Simulation summary

formula	space group	case	expt.	theory	volume [Å³ per atom]
tetragonal barium lead oxide	I4/mcm	-1% equibiaxial strain in (100)	unstrained BaPbO3 (C2/m): volume = 15.47 Å³/atom (diffraction)	r2SCAN+rVV10	15.4
BaGa2	I41/amd	-	-	PBEsol	27.4
Zn2Mg2SeTe3	R3m	uniaxially strained by +1% along [11-20]	-	PET-MAD-S 1.6 (machine-learned potential)	29.4
Lu2CoNi3	R-3m	-	-	HSE06	15.1